Crystal  Symmetry  Case  Functional  Remark  Result  experiment
Ca6Dy4As6S3  C2/m  (010) surface  r²SCAN  -  surface energy 0.66 J/m2  -
hexagonal RhEr2As2  No. 194  (10-12) facet  r2SCAN+rVV10  -  surface energy 1.40 J/m2  -
tetragonal AlGa26NbTi8SrO5  No. 107  -  r²SCAN  -  net magnetic moment 0.00 μB/atom  -
LiGdCu8Mg2Si4Te4Se12  Pm  -  r²SCAN  the magnetic order is undecided  net magnetic moment 0.22 μB/atom  -
trigonal ZrHfC  No. 156  -  r²SCAN  -  net magnetic moment 0.00 μB/atom  -
monticellite (calcium magnesium orthosilicate)  -  -  PBE0  -  volume 12.2 Å³/atom  volume 12.20 Å³/atom (diffraction)
monoclinic TaMnMg4N6  No. 12  -  r²SCAN  -  volume 9.9 Å³/atom  -
MgTa2O6  P-31m  -  HSE  -  calculated band gap 5.18 eV  MgTa2O6 (P42/mnm): optical gap 4.28 eV (at an unstated temperature, from the absorption edge in transmission, on a single crystal)